Simulation summary

HSE06 predicts that Sr3Ti2SnO9 (P-3m1) has a calculated E_g^dir of 4.311 eV.
HSE06 gives CdPbSb2 (I-42d) an electronic DOS in a window of about ±0.2 eV centered on the Fermi energy of 0.028 states/eV per atom.
HSE06 gives PbO (Pnma) (-3% biaxial strain in the (100) plane, other dimensions held) a calculated E_g^dir of 2.566 eV. In the lab, unstrained PbO (P4/nmm) shows a smallest direct gap of 2.84 eV (300 K, optical absorption).
HISS predicts that Pt4SeS3 (I-42m) has a cell volume per atom of 19.2 A^3/atom.
PET-OMAD-S (machine-learned potential) gives Ba2ZnAl (R3m) an elastic tensor component C11 of 33.18 GPa, an elastic tensor component C12 of 1.17 GPa, an elastic tensor component C13 of 0.33 GPa, an elastic tensor component C33 of -0.79 GPa and an elastic tensor component C44 of -0.48 GPa.
HSE06 predicts that BaCaMgTe3 (Cmcm) has a calculated E_g^dir of 2.359 eV.
r²SCAN predicts that InAlGa2As4 (Amm2) has a cell volume per atom of 24.2 A^3/atom.
r²SCAN gives Al3NPAs (P3m1) a lattice constant a of 3.661 angstrom, a length of lattice vector c of 9.079 angstrom, a ρ of 3.164 g/cm³, a mean nearest-neighbor separation of 2.147 angstrom, a smallest first-neighbour distance of phosphorus of 2.294 angstrom and a distance from phosphorus to the furthest atom in its first coordination sphere of 2.345 angstrom.
rVV10 gives HfSn3S4Se4 (P3m1) a lowest Γ-point phonon frequency excluding acoustic modes (imaginary reported as negative) of 46.67 1/cm.
HSE06 predicts that V2Os3 (I4/mmm) has a cell volume per atom of 13.7 A^3/atom.
HSE06 gives SrB2PtO6 (R-3) (P = 8 GPa) a calculated E_g^dir of 4.370 eV.
LDA predicts that CuY3N (Pm-3m) has an electronic DOS in a window of about ±0.2 eV centered on the Fermi energy of 1.196 states/eV per atom.
HSE06 predicts that CsCl-type CsAu (Pm-3m) has a calculated E_g^dir of 1.875 eV.
PBEsol+DMFT gives MnFe2Zn4 (R-3m) a maximum PM-phase persistent d-shell moment of 3.049 μB and a maximum equal-time d-shell moment of 3.311 μB.
r2SCAN+SOC predicts that ScPtP (P-6m2) has a cell volume per atom of 16.9 A^3/atom.
HSE06 gives Al3NP2 (P-4m2) (ε_[001] = -1.5%, uniaxial) a calculated bandgap of 1.29 eV.